{"formula": "ordered MgS0.8Se0.2", "sg": "R3m", "xc": "DFT (PBE)", "theoretical minimum direct band gap [eV]": 2.657}
{"formula": "AlAs", "case": "+1% isotropic strain within the (111) plane", "expt.": "unstrained AlAs (zincblende, F-43m): smallest direct gap 3.02 eV (300 K, earlier measurement quoted from literature)", "xc": "DFT (PBE)", "theoretical minimum direct band gap [eV]": 1.563}
{"formula": "Be2ZnCdO4", "sg": "Pm", "case": "-0.5% strain applied along the [100] axis", "xc": "HSE06@PBE", "theoretical minimum direct band gap [eV]": 3.075}
{"formula": "Ru4Ge3Si", "sg": "R3", "case": "-1% biaxial strain in the (0001) plane", "xc": "HSE06@PBE", "remark": "doubtful: the step to a band edge, which was taken from another method's bands, may not hold here", "theoretical minimum direct band gap [eV]": 0.362}
{"formula": "Pb2AsTaO6", "sg": "Amm2", "case": "uniaxial [001] strain of +2%, laterally clamped", "xc": "HSE06@PBE", "theoretical minimum direct band gap [eV]": 2.533}
{"formula": "GeSi2N4", "sg": "Pm", "case": "sheared by +1.5% between the [010] and [100] axes", "xc": "HSE06@PBE", "theoretical minimum direct band gap [eV]": 5.164}
{"formula": "wurtzite GaAs", "expt.": "GaAs (sphalerite, F-43m): band gap 1.43 eV (at Γ)", "xc": "DFT-LDA", "theoretical minimum direct band gap [eV]": 0.458}
{"formula": "ordered Mg0.2Cd0.8Te", "sg": "Imm2", "case": "+3.6% isotropic strain within the (010) plane", "xc": "DFT (PBE)", "theoretical minimum direct band gap [eV]": 0.553}
{"formula": "Ga7P5As2", "sg": "R3m", "case": "-1.5% biaxial strain in the (10-10) plane", "xc": "HSE06 hybrid DFT", "theoretical minimum direct band gap [eV]": 1.882}
{"formula": "InGaAl2N4", "sg": "Pm", "case": "-1% isotropic strain within the (001) plane", "xc": "HSE06@PBE", "theoretical minimum direct band gap [eV]": 2.755}
{"formula": "Sc3Al2N5", "sg": "R-3m", "xc": "DFT (PBE)", "theoretical minimum direct band gap [eV]": 1.521}
{"formula": "ordered Si0.5Ge0.375Sn0.125", "sg": "Pm", "xc": "HSEsol", "theoretical minimum direct band gap [eV]": 0.356}
{"formula": "BaPbHf2O6", "sg": "Pmm2", "xc": "DFT (PBEsol)", "theoretical minimum direct band gap [eV]": 3.699}
{"formula": "high-temperature clinoenstatite (MgSiO3)", "case": "+3% isotropic strain within the (001) plane", "expt.": "unstrained MgSiO3 (enstatite, Pbca): band gap 8.8 eV (300 K, normal-incidence specular reflectance)", "xc": "DFT (PBE)", "theoretical minimum direct band gap [eV]": 4.656}
{"formula": "ScInYGaN4", "sg": "P2/m", "xc": "LDA (VWN)", "theoretical minimum direct band gap [eV]": 0.263}
{"formula": "YAlN2", "sg": "R-3m", "xc": "GW (G0W0@PBE)", "theoretical minimum direct band gap [eV]": 3.033}